UFe4Al8 (I4/mmm): theory against experiment

Lattice constant c. Calculations give 4.947 Å with PBEsol. Experiment gives 5.03 Å (295 K).

Density. Calculations give 5.94 g/cm³ with PBE, 6.168 g/cm³ with PBEsol and 5.88 g/cm³ with r2SCAN. In the lab it is 5.83 g/cm³ (ThMn12 type) and 5.85 g/cm³ (ThMn12 type).

Lattice constant a. Calculations give 8.586 Å with PBEsol. In the lab it is 8.749 Å (ThMn12 type).